compound & space group & system & functional & volume [Å³/atom] & experiment \\
\hline
tetragonal bismuth titanate & - & under 5 GPa pressure & DFT-r2SCAN & 12.2 & Bi4Ti3O12 (Fmmm) at ambient pressure: volume 12.97 Å³/atom (diffraction) \\
ZrTe & P-6m2 & -1.2% uniaxial strain along [11-20] & PET-OMAD-S (machine-learned potential) & 23.3 & unstrained ZrTe (P-6m2): volume 23.68 Å³/atom (diffraction) \\